Simulation summary

DFT-PBEsol run on Mg3Sb2As4 (space group P-43m, No. 215) finished: atomic volume = 27.8 Å3/atom
MACE-MPA-0 (machine-learned potential) run on K2Cu2MnCdS4 (space group P-4m2, No. 115), SL with (m, n) = (1, 1) finished: atomic volume = 22.4 Å3/atom
DFT-PBEsol run on CsSnI2Br (space group Pmmm, No. 47) finished: ρ_calc = 4.590 g/cm3, average nearest-neighbor distance = 3.232 Å, a = 4.501 Å, cell length b = 5.729 Å, lattice parameter c = 8.213 Å, Sn–neighbour distance averaged over the 6 closest atoms = 3.067 Å
PBE+D3(BJ) run on indium monosulfide, nanosheet, double layer, interlayer rotation 180°, S at the In top site finished: a = 3.863 Å, average nearest-neighbor distance = 2.529 Å, thickness t measured between outermost atomic centres = 13.28 Å, vertical separation of the two layer centers = 8.105 Å
DFT (LDA) run on SnS2, sheet, two layers, turned 180°, S over Sn (remark: doubtful) finished: E_vac − E_VBM = 6.79 eV
DFT-PBE run on ordered TiSi0.75Ge0.25 (space group Pmmm, No. 47) (remark: doubtful: it includes the strain energy of another functional's geometry) finished: formation enthalpy = -0.50 eV/atom
DFT-PBE run on CrMoNi6 (space group P21/m), 2 + 2 superlattice (remark: not the ground state) finished: Mo–neighbour distance averaged over the 12 closest atoms = 2.548 Å, Cr–neighbour distance averaged over the 12 closest atoms = 2.521 Å
PBE0 run on ordered In0.5Al0.5Sb0.5As0.5 (space group Pmm2, No. 25) finished: computed energy band gap = 1.23 eV
DFT-PBEsol run on ordered CsMg0.5Cd0.5Br3 (space group P-3m1, No. 164), SL with (m, n) = (1, 1) finished: atomic volume = 32.8 Å3/atom
PBE+D3(BJ) run on WMoSe2S2 (space group P-6m2), 2 + 2 superlattice finished: K_0 = 61 GPa
optB88-vdW run on Ba3SrBiSb (space group Imm2), 1 + 1 superlattice finished: formation enthalpy = -0.90 eV/atom
DFT (r2SCAN) run on WGaB (tungsten gallium boride) (space group Cmcm, No. 63) finished: atomic volume = 11.6 Å3/atom
DFT-PBE run on NiRuSi4 (nickel ruthenium silicide) (space group P4/mmm, No. 123), SL with (m, n) = (1, 1) finished: computed energy band gap = 0.00 eV
vdW-DF-C09 run on ordered Pt3Sb0.5As0.5 (space group I4mm, No. 107), SL with (m, n) = (1, 1) finished: electronic density of states near the Fermi level (within about 0.4 eV) = 0.470 states/eV per atom
DFT-PBE run on W2CrMoN4 (tungsten chromium molybdenum nitride) (space group P-6m2, No. 187), SL with (m, n) = (2, 2) finished: formation enthalpy = -0.58 eV/atom
SCAN run on ordered Sn0.5Ge0.5 (space group R-3m, No. 166) (remark: doubtful: it includes the strain energy of another functional's geometry) finished: formation enthalpy = 0.12 eV/atom
DFT-PBEsol run on LaYLuAlO6 (space group R3), 2 + 2 superlattice finished: formation enthalpy = -3.34 eV/atom
DFT-PBEsol run on Cd3STeSe (space group Pmm2, No. 25), SL with (m, n) = (2, 2) finished: direction-averaged hole mass m_h (harmonic mean) = 0.233 m0
DFT-PBEsol run on paraelectric lithium tantalate finished: atomic volume = 10.6 Å3/atom; vs experiment: LiTaO3 (R3c): volume = 10.57 Å³/atom (293 K, diffraction)
PET-MAD-S 1.6 (machine-learned potential) run on B3 aluminum arsenide finished: G_Hill = 40.01 GPa, VRH-averaged elastic modulus E = 100.4 GPa, C11 = 103.9 GPa, C12 = 50.27 GPa, C44 = 52.32 GPa, VRH Poisson's ratio = 0.255; vs experiment: shear modulus = 44 GPa, Young's modulus = 116 GPa, C11 = 119.3 GPa (zinc blende, 300 K), C12 = 57 GPa (zincblende, 298 K), C44 = 57 GPa (zincblende, 298 K), Poisson's ratio = 0.27
AM05 run on Al2Ga2P3As (space group Amm2), 1 + 1 superlattice finished: direction-averaged hole mass m_h (harmonic mean) = 0.238 m0
DFT-PBEsol run on LiGaSeS (space group P2/m, No. 10), SL with (m, n) = (1, 1) finished: S–neighbour distance averaged over the 6 closest atoms = 2.608 Å, Se–neighbour distance averaged over the 6 closest atoms = 2.605 Å
rev-vdW-DF2 run on GeC, sheet, two layers, parallel, C over Ge (remark: doubtful) finished: E_vac − E_VBM = 4.73 eV